DFT results

tetragonal LiO2Cl in P4_2/ncm, no. 138
functional: HSE06+D3
lattice constant a: 4.694 angstrom
cell length c: 10.20 angstrom
theoretical density: 2.200 g/cm^3
average nearest-neighbor distance ⟨dNN⟩: 1.657 angstrom
mean interlayer distance: 5.098 angstrom
experiment: a = 4.722, c = 10.298 Å (293 K, diffraction)

LaPt4Ni in P-31m, Ga substituting for Pt (6-fold site), 1 in 24
functional: PBEsol
substitution energy: -0.51 eV

SeO2 in P212121, In substituting for Se, 1 in 8
functional: rVV10
calculated maximum gap around the Fermi energy: 2.377 eV
calculated highest occupied to lowest unoccupied eigenvalue gap: 0.000 eV

K4ThO4 in C2/m
functional: HSE06
calculated maximum gap around the Fermi energy: 2.588 eV
calculated highest occupied to lowest unoccupied eigenvalue gap: 2.588 eV

tetragonal Cu2La4O in I4/mmm, no. 139, fluorine dopant on an oxygen site (FO), on 1 of 5 sublattice sites
functional: PBEsol
substitution energy: 0.69 eV

tetragonal NiTe in I4/m, no. 87, (1 0 0)-oriented surface, 13.6 Å thick layer
functional: mBEEF
work function φ: 4.70 eV

monoclinic ZnCaTeO5 in C2/c, no. 15, neutral zinc antisite on the tellurium site (ZnTe), supercell size: 32 atoms
functional: r²SCAN
mean outward displacement of first-shell atoms from the defect site: 0.061 angstrom
max. displacement of host atoms: 0.300 angstrom

orthorhombic Al6Ni5Pt in Cmmm, no. 65, neutral interstitial carbon atom (C(i)), 36-site supercell, all Δμ = 0 relative to the elemental phases
functional: r²SCAN
formation energy: 2.80 eV

SrPt2ZnIn in I-4m2, Cd substituting for Zn, 1 in 5
functional: WC
D(E) averaged from about 0.4 eV below to about 0.4 eV above EF: 0.431 states/eV per atom

tetragonal Fe4Mo in I4/m, no. 87
functional: r²SCAN
remark: doubtful
net magnetic moment μ: 1.77 μB/atom

trigonal GaIn2PSb2 in P3m1, no. 156, neutral phosphorus antisite on the indium site (PIn) (next to 3 P and 1 Sb), 24-site supercell, all Δμ = 0 relative to the elemental phases
functional: PET-OMat-S (machine-learned potential)
formation energy: 2.04 eV

tetragonal FeRuCaP2 in I-4m2, no. 119
functional: r2SCAN+rVV10
D(E) averaged from about 0.4 eV below to about 0.4 eV above EF: 0.390 states/eV per atom